How well do first-principles methods describe epsilon-Bi2O3?

Volume
- calculated, PBEsol: 17.53 Å³/atom
- calculated, PET-OMAD-S+D3(BJ) (machine-learned potential): 16.28 Å³/atom
- calculated, SevenNet-0+D3(BJ) (machine-learned potential): 17.22 Å³/atom
- calculated, r2SCAN: 18.18 Å³/atom
- calculated, PBE+D3: 18.62 Å³/atom
- calculated, r2SCANh: 18.15 Å³/atom
- calculated, PET-MAD-S 1.6 (machine-learned potential): 17.94 Å³/atom
- calculated, HSE06: 19.15 Å³/atom
- calculated, LDA: 17.04 Å³/atom
- calculated, r2SCAN+D4: 17.58 Å³/atom
- calculated, r2SCAN+rVV10: 17.31 Å³/atom
- experiment: 17.62 Å³/atom (293 K, diffraction)